DFT results

(100)-oriented Cu₂O surface [#63], d_slab = 3.7 Å
functional: GGA-PBEsol
CBM depth below vacuum: 4.27 eV
measured: Cu2O (cuprite, Pn-3m): electron affinity = 3.2 eV

MgAg2GeSe4 [I-4], (100) surface, 5.9 Å film
functional: HSE
CBM depth below vacuum: 3.51 eV

(010)-oriented Cs₂OsO₂F₄ surface [#12], d_slab = 12.6 Å
functional: vdW-DF-cx
CBM depth below vacuum: 3.58 eV

(110)-oriented LiCl surface [#136], d_slab = 11.6 Å
functional: DFT-LDA
CBM depth below vacuum: 2.24 eV

(100)-oriented Ca₄GeS₅ surface [#79], d_slab = 4.4 Å
functional: r²SCAN
CBM depth below vacuum: 3.06 eV

(010)-oriented Na₃ErCl₆ surface [#14], d_slab = 7.3 Å
functional: GGA-PBEsol
CBM depth below vacuum: 6.06 eV

(010)-oriented AgAlS₂ surface [#33], d_slab = 3.9 Å
functional: DFT-LDA
CBM depth below vacuum: 3.80 eV

Sr2HfPbO6 [P21/c], (010) surface, 5.9 Å film
functional: HISS
CBM depth below vacuum: 2.58 eV

CuInS₂, (010)-oriented film, about 8 Å thick, orientation given in the ordered crystal's axes, with selenium in place of the outermost sulfur
functional: HISS
CBM depth below vacuum: 4.00 eV

YbH2O2Cl [P21/m], (010) surface, 7.0 Å film
functional: r²SCAN+D3(BJ)
remark: 4f levels left out
CBM depth below vacuum: 2.24 eV

(001)-oriented BaCrO₄ surface [#63], d_slab = 11.9 Å
functional: optB88-vdW
CBM depth below vacuum: 4.17 eV

Cs2BaCd2Se4 [C2/m], (010) surface, 6.7 Å film
functional: GGA-PBEsol
CBM depth below vacuum: 2.86 eV

NaAlSe2 [I-42d], (110) surface, 9.4 Å film
functional: rev-vdW-DF2
CBM depth below vacuum: 3.17 eV

(100)-oriented Mg₄ZnSe₅ surface [#119], d_slab = 8.3 Å
functional: HSE
CBM depth below vacuum: 3.25 eV

Bi2Se2Te [R3m], sheet, 1 layer
functional: DFT-LDA
remark: doubtful
CBM depth below vacuum: 4.74 eV

Rb2LiRhH6 [P-3m1], (11-20) surface, 8.9 Å film
functional: r²SCAN+D3(BJ)
CBM depth below vacuum: 1.66 eV

(001)-oriented KTcO₃ surface [#11], d_slab = 13.0 Å
functional: HSE
CBM depth below vacuum: 2.10 eV

(010)-oriented CuMnBiSe₃ surface [#11], d_slab = 7.9 Å
functional: r²SCAN+rVV10
remark: not the ground state
CBM depth below vacuum: 4.27 eV

(11-20)-oriented Hf₂ZrSiC₄ surface [#156], d_slab = 5.2 Å
functional: HSE12s
CBM depth below vacuum: 2.82 eV

Cd2HgS3 [P3m1], (11-20) surface, 8.3 Å film
functional: GGA-PBEsol
CBM depth below vacuum: 4.54 eV

CdZn₂Se₃ [#11], freestanding sheet, layer count 2
functional: r²SCAN+D4
CBM depth below vacuum: 4.03 eV

(11-20)-oriented In₅NP₄ surface [#160], d_slab = 8.1 Å
functional: r²SCAN+D3(BJ)-ATM
CBM depth below vacuum: 4.33 eV

MgSc2SnO6, (10-10) film, about 9 Å thick (on the ordered crystal's own axes), with Al for the outermost Sc
functional: HISS
CBM depth below vacuum: 4.49 eV

CsNa2Bi [P-3m1], (10-11) surface, 8.9 Å film
functional: r²SCAN+SOC
CBM depth below vacuum: 2.33 eV